formula & space group & case & method & remark & result & measured \\
\hline
ordered CdS$_{0.25}$Se$_{0.75}$ & Pmn2$_1$ & - & HSEsol & - & calculated width of the largest electronic gap close to E$_F$ 1.547 eV; calculated energy gap between occupied and unoccupied states 1.547 eV & - \\
NbOCl$_2$Br & C2 & - & DD-PBE0 & - & calculated width of the largest electronic gap close to E$_F$ 3.871 eV; calculated energy gap between occupied and unoccupied states 3.871 eV & - \\
RbLuO$_2$ & P6$_3$/mmc & Vac$_{\mathrm{Lu}}$[0], 32-atom cell & DD-r2SCANH & - & calculated width of the largest electronic gap close to E$_F$ 3.423 eV; calculated energy gap between occupied and unoccupied states 0.000 eV; net spin magnetisation per cell 3 μB; largest atomic spin magnetic moment 0.465 μB & - \\
silver aluminate & P6$_3$/mmc & Fe$_{\mathrm{Al}}$, 1 in 8 & PBEsol+SOC & doubtful: the moment doesn't fit the electron count, so bands are partly filled on this k-mesh & calculated width of the largest electronic gap close to E$_F$ 0.459 eV; calculated energy gap between occupied and unoccupied states 0.000 eV & undoped AgAlO2 (β, cristobalite type): band gap 2.83 eV \\
Cs$_2$GeSb$_2$ & C2/c & - & HSE & - & calculated width of the largest electronic gap close to E$_F$ 1.047 eV; calculated energy gap between occupied and unoccupied states 1.047 eV & - \\
lithium orthotantalate & I$\bar{4}$3m & - & LAK & - & calculated width of the largest electronic gap close to E$_F$ 5.195 eV; calculated energy gap between occupied and unoccupied states 5.195 eV & Li3TaO4 (alloy, Fm-3m): band gap 4.65 eV \\
CaThBr$_6$ & Pmma & - & r2SCAN+D4 & - & calculated width of the largest electronic gap close to E$_F$ 2.593 eV; calculated energy gap between occupied and unoccupied states 2.593 eV & - \\
NaInGe$_2$O$_6$ & C2/c & P$_{\mathrm{O}}$ (2-fold site), 1 in 24 & r2SCAN0 & - & calculated width of the largest electronic gap close to E$_F$ 3.598 eV; calculated energy gap between occupied and unoccupied states 3.598 eV; net spin magnetisation per cell 1 μB; largest atomic spin magnetic moment 0.453 μB & - \\